Simulation summary

compound; symmetry; method; result; observed
CsCdBr3; Pnma; r2SCAN+rVV10; mean atomic volume 33.2 Å3/atom; CsCdBr3 (P63mc): volume 34.87 Å³/atom (293 K, diffraction)
TiFeTe; #216; r2SCAN+rVV10; bulk modulus 162 GPa; -
Zr3AlN; Pm-3m; r2SCAN+rVV10; "shear modulus G 19.4 GPa; Young's modulus of elasticity 55.8 GPa"; -
ZnC4H2O4·2H2O; Cc; r2SCAN+rVV10; bulk modulus 31 GPa; -
In₈Ra₈O₁₉; #8; HSE06; mean atomic volume 18.0 Å3/atom; -
β-B₂O₃; #36; DD-RSH-CAM; theoretical DD-RSH-CAM direct–fundamental gap difference Eg,dir − Eg 0.19 eV; -
(110)-oriented ordered Mg₀.₂Zn₀.₈O surface; #36; r2SCAN; E_surf 1.20 J/m²; -
VKOF₄; #14; r2SCAN; mean atomic volume 14.4 Å3/atom; volume 14.67 Å³/atom (diffraction)